[r²SCAN+D4] C22H14N2O2S (C2/c): V/N = 10.3 Å³ per atom; vs measured: volume 10.67 Å³/atom (293 K, diffraction)
[optPBE-vdW] Al4P2AsSb (P3m1): V/N = 23.8 Å³ per atom
[DFT (PBEsol)] Pt3Pd3Ge8 (P2/m), ordered, space group P2/m, 0% unlike pairs: V/N = 17.3 Å³ per atom
[MACE-MPA-0+D3(BJ) (machine-learned potential)] C2H6Cl5TaTe (Cmc21): V/N = 18.1 Å³ per atom; vs measured: volume 17.25 Å³/atom (100 K, diffraction)